## Sn2GeSi [P3m1], +0.75% biaxial strain in the (0001) plane
HSE results
calculated band gap Eg: 0.00 eV

## orthorhombic SnGeSi4 [Imm2, #44], (001)-plane biaxial strain: -2.25%, cell clamped out of plane
LDA results
remark: doubtful: the gap is so narrow that the bands may be crossed or inverted
calculated band gap Eg: 0.14 eV

## LaPd3Se4 [Pm-3n], -0.75% biaxial strain in the (110) plane
optB88-vdW results
calculated band gap Eg: 0.00 eV

## GaN (gallium mononitride), +3.6% shear, axes [0001] and [11-20]
GGA-PBE results
calculated band gap Eg: 1.62 eV
measured: unstrained GaN (hexagonal, P63mc): band gap 3.4 eV

## orthorhombic B2NAs [Cmm2, #35]
r²SCAN results
calculated band gap Eg: 0.53 eV

## GaP (gallium monophosphide), (001)-plane biaxial strain: -3%, cell clamped out of plane
HSE06@PBE results
calculated band gap Eg: 2.06 eV
measured: unstrained GaP (F-43m): band gap 2.26 eV (300 K)

## monoclinic Ni3PtGe2Si2 [Pm, #6], +1.5% (001) biaxial strain
GGA-PBE results
calculated band gap Eg: 0.00 eV

## rhombohedral Ga4InP2Sb3 [R3m, #160], -1.5% (0001) biaxial strain
GGA-PBEsol results
calculated band gap Eg: 0.00 eV

## monoclinic MnCdTe2 [Cm, #8], uniaxially strained by -1.5% along [100]
PBE+U results
calculated band gap Eg: 1.53 eV
measured: unstrained MnCdTe2 (alloy, F-43m): band gap 2.1 eV (293 K, optical absorption edge)

## SnTiS4, nanosheet, uniaxial strain of +3% parallel to the shortest primitive vector
GGA-PBE results
calculated band gap Eg: 0.16 eV

## xanthoconite (silver orthothioarsenite), uniaxially strained by -3% along [001]
HSE06@PBE results
calculated band gap Eg: 2.62 eV
measured: unstrained Ag3AsS3 (R3c): band gap 2.0 eV (approximate)

## stishovite (silicon(IV) oxide), uniaxial strain ∥ [110]: -3.6%, transverse dimensions constant
GW (G0W0 from LDA) results
calculated band gap Eg: 8.53 eV
measured: unstrained SiO2 (P42/mnm): optical gap 8.75 eV (single crystal, 290 K, optical absorption threshold)

## tetragonal ScTaO4 (scandium orthotantalate) [P-4m2, #115], 2 GPa
GGA-PBE results
calculated band gap Eg: 2.56 eV

## Na2InCrO4 [C2/m]
PBE+U results
calculated band gap Eg: 2.67 eV

## cubic BaTiO3 [Pm-3m]
HSE results
calculated band gap Eg: 3.09 eV
measured: band gap 3.41 eV (thermal gap from high-temperature equilibrium conductivity (above 600 C), conductivity minimum vs PO2)

## monoclinic Hg4S3Se [C2/m, #12]
r²SCAN results
calculated band gap Eg: 0.00 eV